AuCuSn2 [P3m1], -2.4% biaxial strain in the (0001) plane; PBEsol (remark: doubtful); total energy per atom referenced to zero strain 13.86 meV per atom
N2NbTi [#74]; r2SCAN; density 6.901 g/cm^3; avg. NN distance rNN 2.142 Å; lattice parameter a 6.109 Å; b 8.665 Å; unit-cell edge length c 6.138 Å; average distance from the Ti site to its 6 nearest neighbors 2.143 Å
CdHgSTe [#115]; PBE; wavenumber of the lowest-lying optical phonon at the Brillouin zone centre (negative if imaginary) 15.79 1/cm
wurtzite AlN [P63mc], +2.4% uniaxial strain along [0001], other dimensions held; PBE; one-third of the trace of the high-frequency dielectric tensor 4.579; polarization-averaged long-wavelength refractive index 2.140; refractive index difference ne − no 0.060; vs experiment: unstrained AlN (P63mc): electronic permittivity = 4.6, refractive index = 2.15 (infrared)
NbTa2Te6 [#8]; rev-vdW-DF2; DOS within ~0.2 eV of EF 0.378 states/eV per atom
As2Ga5P3 [#44]; PBE; theoretical minimum direct band gap 1.267 eV; vs experiment: GaP0.6As0.4 (alloy, F-43m): smallest direct gap = 2.16 eV (polycrystal, 1e+17 carriers per cm³, 300 K, electroreflectance)
Hg2Pb3Se5 [#12]; r2SCAN (remark: doubtful: the gap is so narrow that the bands may be inverted); hole effective mass (harmonic mean over directions) 0.477 m0
AlNTi2 MAX phase, under biaxial strain of -1% in the (0001) plane; PBEsol; DOS within ~0.2 eV of EF 0.453 states/eV per atom; total energy per atom referenced to zero strain 2.949 meV per atom; half-trace of the in-plane stress tensor (compression negative) -3.619 GPa
rock-salt LaSb [Fm-3m], +2% biaxial strain in the (001) plane, other dimensions held; rSCAN (remark: doubtful); DOS within ~0.2 eV of EF 0.069 states/eV per atom
HfSi3C2Ge2 [Cm]; PET-MAD-S 1.6 (machine-learned potential); GH 72.36 GPa; E_Hill 181.9 GPa
Ba2InO6V [#123]; PET-OMAD-S (machine-learned potential); volume per atom 13.5 Å^3/atom
GeO8SiZr2 [#25], under 0.5 GPa; PBE+D3(BJ); me* 0.36 m0
CsCu3S2 [P-3m1]; PET-OMAD-S (machine-learned potential); E_f -0.51 eV per atom
GeSiO4 [F-43m]; PBEsol; lattice parameter a 7.688 Å; density 2.407 g/cm^3; avg. NN distance rNN 1.628 Å
Mo2S7SeV2 [#6], -3% [001] uniaxial strain; r2SCAN+rVV10; magnetic moment per atom 0.15 μB/atom
Ba3Nb2O9Sn [#123]; PBEsol; volume per atom 13.7 Å^3/atom
N6Ta5 [#193]; PBE; volume per atom 11.2 Å^3/atom; vs experiment: volume = 10.92 Å³/atom (diffraction)
Al2Se2Te [#166]; SevenNet-0 (machine-learned potential) (remark: doubtful: it includes the strain energy of another functional's geometry); E_f -0.68 eV per atom
O4Sn3Zn [#25]; PBE+D3; me* 0.53 m0
BaHf2O6Sr [#44], [100], [010] shear strain component = +3.38%; r2SCAN; avg. NN distance rNN 2.193 Å; minimum distance from Sr to its nearest neighbors 2.627 Å; maximum distance from Sr to its first-shell neighbors 2.753 Å
NbSSe [#160], under biaxial strain of -1.6% in the (0001) plane; GFN1-xTB (tight binding); volume per atom 16.0 Å^3/atom
Be [P63/mmc], +1.6% biaxial strain in the (0001) plane, other dimensions held; WC; DOS within ~0.2 eV of EF 0.064 states/eV per atom
InAl3As4 [P-43m], +1.5% uniaxial strain along [001]; RPBE; me* 0.09 m0
AlLa2NiO6 [#123], under biaxial strain of -0.5% in the (001) plane; RPBE; magnetic moment per atom 0.00 μB/atom
Sc3AlN4 [C2/m], +2.25% shear strain between [100] and [010]; PBE (remark: doubtful); me* 0.29 m0
Cl2CuFV [#10]; PET-OMat-S (machine-learned potential) (remark: not the ground state); volume per atom 19.0 Å^3/atom
1T-HfSe2 [P-3m1]; rev-vdW-DF2; GH 24.50 GPa; E_Hill 59.59 GPa; second-order elastic constant C11 120.7 GPa; second-order elastic constant C12 24.39 GPa; second-order elastic constant C13 9.16 GPa
F4InLi [#166]; PBE; wavenumber of the lowest-lying optical phonon at the Brillouin zone centre (negative if imaginary) -156.8 1/cm
Ti6CN5 [C2/m], -1% biaxial strain in the (100) plane; MACE-MPA-0 (machine-learned potential); total energy per atom referenced to zero strain 3.373 meV per atom; half-trace of the in-plane stress tensor (compression negative) -5.706 GPa
wurtzite beryllium telluride [#186]; MACE-MPA-0 (machine-learned potential); second-order elastic constant C44 29.77 GPa
Ti2W3 [#69]; SCAN; DOS within ~0.2 eV of EF 1.062 states/eV per atom
InB7P8 [Pmm2]; r2SCAN+D3(BJ); volume per atom 17.2 Å^3/atom